Calculated properties

| crystal | symmetry | system | expt. | functional | remark | result |
|---|---|---|---|---|---|---|
| Cu2Pt3 | R-3m | - | - | MEAM (force field) | - | lowest zone-center optical phonon frequency (negative if imaginary) 42.03 cm-1 |
| CaHg3F8 | Pm-3m | - | - | GGA-PBEsol | - | effective mass of electrons 0.38 m₀ |
| BeHF | I212121 | biaxial ε∥ = -3%, (100) plane | - | MS1 | - | V/N 10.2 Å³ per atom |
| Ag4BaAs2 | R-3m | - | - | r²SCAN+rVV10 | doubtful: it includes the strain energy of another functional's geometry | heat of formation -0.40 eV per atom |
| AuAg2Ta3 | C2/m | - | - | r²SCAN | - | polycrystalline longitudinal elastic wave velocity vl 4.212 km s⁻¹; polycrystalline transverse sound velocity 2.063 km s⁻¹; Debye characteristic temperature from elastic data 266.9 K |
| HgBa2 | I4/mmm | - | - | r²SCAN | - | lowest zone-center optical phonon frequency (negative if imaginary) 53.61 cm-1 |
| Zn4CuY | R3m | - | - | SG4 | - | V/N 16.0 Å³ per atom |
| NbLaCaBaO6 | I-4 | - | - | r²SCAN | - | maximum zone-centre vibrational frequency of the computational cell 770.6 cm-1 |
| ScAlN2 | P2/m | - | - | GGA-PBEsol | - | heat of formation -1.64 eV per atom |
| Ga5PAsSb3 | R3m | uniaxial [11-20] strain of +1.5%, laterally clamped | - | PET-OMat-S (machine-learned potential) | - | strain energy 1.702 meV/atom; σ (uniaxial, tension positive) 1.349 GPa |
| WTa2CN2 | Pm | - | - | PET-OMAD-S (machine-learned potential) | - | V/N 11.2 Å³ per atom |
| Sc2CF2 | P-3m1 | - | - | r²SCAN | doubtful | hole eff. mass (directional harmonic avg.) 1.091 m₀ |
| NbAu2 | P6/mmm | at 4 GPa | NbAu2 (P6/mmm) at ambient pressure: a = 4.61, c = 2.72 Å (diffraction) | r²SCAN | - | a-axis length 4.631 angstrom; cell parameter along the c axis 2.726 angstrom; ρ 15.96 g/cc; average nearest-neighbor distance ⟨dNN⟩ 2.691 angstrom; minimum first-shell coordination distance d_min of Nb 2.726 angstrom; longest center-to-vertex distance in the Nb coordination polyhedron 3.001 angstrom |
| NiB | Pnma | - | - | GGA-PBEsol | - | incompressibility 280 GPa |
| AgRb3I2 | Immm | - | - | GGA-PBEsol | - | lowest zone-center optical phonon frequency (negative if imaginary) 31.43 cm-1; average high-frequency dielectric constant 3.429; directionally averaged long-wavelength refractive index 1.852 |
| GaCd2AgSe4 | I-42m | - | GaCd2AgSe4 (Pmn21): band gap = 1.7 eV (293 K, optical absorption edge) | revM11 | - | calculated minimum direct band gap 5.621 eV |